Calculated properties

With PET-OMAD-S (machine-learned potential), we obtain for Pb incorporated on the Bi sublattice in YTl2BiS4 (yttrium thallium bismuth sulfide) in P2/m, no. 10 (1 out of 4) a substitution energy of 0.18 eV.
With DFT-PBEsol, we obtain for a Hg3STe2(100) slab in I-4m2, no. 119 (film thickness 4.5 Å) an ionisation energy of 5.01 eV.
With DFT-HSE06, we obtain for MgSn2O5 (magnesium tin oxide) in Cmc21, no. 36 (remark: doubtful: it includes the strain energy of another functional's geometry) a formation energy of -1.96 eV per atom.
Calculations on the (11-20) surface of InSn2Te3 in P-3m1 (8.8 Å film) with DFT (LDA) yield an electron affinity (EA) of 4.56 eV.
With PET-OMAD-S (machine-learned potential), we obtain for a neutral Se-on-Si antisite defect in a sheet of SiSbSe3 (vs. pure elements, 30 atoms/cell) an E_f of 1.82 eV.
Calculations on a ScAsS(100) slab in P4/nmm, no. 129 (film thickness 7.3 Å) with DFT-PBEsol yield an ionisation energy of 5.06 eV.
Calculations on a sheet of SbSeCl in R-3m, no. 166 (3L) with DFT (LDA) (remark: doubtful) yield an ionisation energy of 6.50 eV.
With DFT-HSE06, we obtain for a neutral vacant Mg site in intermetallic Ca4Mg in Cc, no. 9 (30 atoms per supercell) a density of states N(E) averaged over approximately EF ± 0.4 eV of 0.876 states/eV per atom.
With DFT-HSE06, we obtain for a FeSbSe(010) slab in P21/c, no. 14 (film thickness 9.0 Å) an electron affinity (EA) of 4.47 eV.
Calculations on β-indium monoselenide in P63/mmc, no. 194 with mBEEF yield a theoretical largest eigenvalue gap in the neighborhood of the Fermi level of 0.989 eV and a theoretical HOMO-LUMO gap of 0.989 eV. Measurements on InSe (P63/mmc) find a band gap of 1.34 eV (as the energy of the lowest free exciton, at 17 K, by optical absorption, on a single crystal).
Calculations on Ba2AgLiTe2F2 in P-4m2, no. 115 with M05 yield a theoretical band gap of 3.89 eV.
Calculations on Au substituting for Sn (site 1 of 7) in CdSn7O8 in P4mm (1 in 14) with optB88-vdW (remark: doubtful: it includes the strain energy of another functional's geometry) yield a substitution energy of 2.07 eV.
Calculations on the (001) surface of Zr2CrN3 in Immm (9.3 Å film) with DFT-HSE06 yield a workfunction of 3.10 eV.
Calculations on a (001) film of intermetallic CaIn2Ir4Sn4 (thickness t ≈ 14 Å (ordered-cell indices), Ga substitution at the outermost Sn sites) with DFT-PBEsol yield a density of states N(E) averaged over approximately EF ± 0.2 eV of 0.384 states/eV per atom.
Calculations on intermetallic Sc8Ta in I4/mmm, no. 139 with DFT-PBEsol yield a bulk modulus of 63 GPa.
Calculations on Br incorporated on the Se sublattice in Cd4SSeTe2 in Amm2, no. 38 (1 out of 4) with DFT-HSE06 (remark: doubtful: it includes the strain energy of another functional's geometry) yield a substitution energy of 0.88 eV.
Calculations on a sheet of scandium oxyiodide (ScOI) in C2/m, no. 12 (2L) with rVV10 yield a me* of 1.19 m0.
With DFT-PBEsol, we obtain for a neutral vacant Pt site (8-fold site) in intermetallic YPt3Ga4 in P4/mmm, no. 123 (32 atoms per supercell) a density of states N(E) averaged over approximately EF ± 0.4 eV of 0.455 states/eV per atom.
With HISS, we obtain for the (100) face of YCo2Si2 (yttrium cobalt silicide) in I4/mmm, no. 139 (film thickness 5.7 Å) (remark: doubtful: it includes the strain energy of another functional's geometry) a surface energy of 2.66 J m-2.
With DFT-r2SCAN, we obtain for Pd4Se5S3 in R3 an atomic volume of 19.2 Å³/atom.
With HISS, we obtain for the (11-20) surface of ThCd2 in P6/mmm (5.0 Å film) a workfunction of 3.94 eV.
With DFT-r2SCAN, we obtain for Sn2CdS3 (tin cadmium sulfide) in I4/mmm, no. 139 a theoretical band gap of 0.00 eV.
With EAM (force field), we obtain for intermetallic FeNi6 in I4/mmm, no. 139 a wavenumber of the lowest-lying optical phonon at the Brillouin zone centre (negative if imaginary) of 104.0 cm^-1.
Calculations on a neutral Nb-on-Ta antisite defect in intermetallic TaNbRu4Co2 in P4/mmm, no. 123 (32 atoms per supercell) with DFT-PBEsol yield a density of states N(E) averaged over approximately EF ± 0.4 eV of 1.060 states/eV per atom.